{"formula": "ZrGeC₂", "sg": "P6₃mc, #186", "case": "at 6 GPa", "xc": "PET-OMAD-S (machine-learned potential)", "atomic volume [A^3/atom]": 13.6}
{"formula": "Hf2Zr2NbN5", "sg": "I4/mmm", "case": "+1% biaxial strain in the (110) plane", "xc": "PET-OMat-S (machine-learned potential)", "atomic volume [A^3/atom]": 11.9}
{"formula": "ordered Zr₀.₅Ti₀.₅S₂", "sg": "I4̄m2, #119", "xc": "DFT (LDA)", "atomic volume [A^3/atom]": 20.4}
{"formula": "GeSi₂N₄", "sg": "Imma, #74", "case": "+1.6% biaxial strain in the (001) plane", "xc": "SevenNet-0 (machine-learned potential)", "atomic volume [A^3/atom]": 9.2}
{"formula": "Cs2PdCuF6", "sg": "Fm-3m", "xc": "DFT (LDA)", "atomic volume [A^3/atom]": 14.4}
{"formula": "Ti₂W₂Cu", "sg": "Cm, #8", "case": "+2% uniaxial strain along [010]", "xc": "DFT (PBEsol)", "atomic volume [A^3/atom]": 15.1}
{"formula": "WMo₂C₃", "sg": "P6̄m2, #187", "case": "-1% uniaxial strain along [1-100]", "xc": "DFT (PBEsol)", "atomic volume [A^3/atom]": 10.1}
{"formula": "Pt₂CuAl", "sg": "P4/mmm, #123", "case": "+3.6% uniaxial strain along [001]", "xc": "MACE-MPA-0 (machine-learned potential)", "atomic volume [A^3/atom]": 14.2}
{"formula": "Pb₃SnSe₄", "sg": "P4/mmm, #123", "xc": "GFN1-xTB (tight binding)", "atomic volume [A^3/atom]": 25.0}
{"formula": "MgV₃Sn", "sg": "R3̄m, #166", "xc": "DFT (PBE)", "atomic volume [A^3/atom]": 17.6}
{"formula": "SrCaO2", "sg": "R-3m", "case": "-1.2% uniaxial strain along [0001]", "xc": "MACE-MPA-0 (machine-learned potential)", "atomic volume [A^3/atom]": 15.7}
{"formula": "Ga₂AlSbAs₂", "sg": "Pm, #6", "xc": "MACE-MPA-0 (machine-learned potential)", "atomic volume [A^3/atom]": 25.5}
{"formula": "ZrPbH₃", "sg": "Cmcm, #63", "xc": "DFT (PBE)", "atomic volume [A^3/atom]": 13.1}
{"formula": "rock-salt AgCl", "sg": "Fm-3m", "case": "+0.8% biaxial strain in the (111) plane", "experimental value": "unstrained AgCl (Fm-3m): volume = 21.33 Å³/atom (diffraction)", "xc": "PBE+D3(BJ)", "atomic volume [A^3/atom]": 21.2}
{"formula": "rock-salt vanadium monohydride", "xc": "DFT (PBEsol)", "atomic volume [A^3/atom]": 7.4}
{"formula": "ordered CdS₀.₅Se₀.₅", "sg": "P4̄m2, #115", "case": "-2% uniaxial strain along [100]", "xc": "Stillinger-Weber (force field)", "atomic volume [A^3/atom]": 25.9}
{"formula": "YNb", "sg": "Pm3̄m, #221", "xc": "LAK", "atomic volume [A^3/atom]": 25.2}
{"formula": "Al₃AsSb₂", "sg": "P3m1, #156", "case": "-3% biaxial strain in the (10-10) plane", "xc": "revTPSS", "atomic volume [A^3/atom]": 26.2}
{"formula": "Ti₄CN", "sg": "I4̄m2, #119", "case": "-0.5% biaxial strain in the (001) plane", "xc": "PET-MAD-S 1.6 (machine-learned potential)", "atomic volume [A^3/atom]": 12.8}
{"formula": "ZrBeSi", "sg": "P63/mmc", "case": "+1.5% biaxial strain in the (10-10) plane", "xc": "DFT (PBEsol)", "atomic volume [A^3/atom]": 14.6}
{"formula": "ordered Sc₀.₅Al₀.₅N", "sg": "R3̄m, #166", "case": "R-3m order with 12% unlike pairs", "xc": "DFT (r2SCAN)", "atomic volume [A^3/atom]": 9.8}
{"formula": "AuTe2I", "sg": "Pmma", "case": "-2.4% biaxial strain in the (001) plane", "experimental value": "unstrained AuTe2I (Pmma): volume = 30.24 Å³/atom (diffraction)", "xc": "DFT (PBEsol)", "atomic volume [A^3/atom]": 29.2}
{"formula": "Cd₃Zn₃SeTe₅", "sg": "Cm, #8", "xc": "DFT (PBEsol)", "atomic volume [A^3/atom]": 30.0}
{"formula": "lanthanum aluminate", "sg": "I4/mcm, #140", "case": "at 2 GPa", "experimental value": "LaAlO3 (Pm-3m) at ambient pressure: volume = 11.11 Å³/atom (diffraction)", "xc": "PET-OMAD-S (machine-learned potential)", "atomic volume [A^3/atom]": 10.9}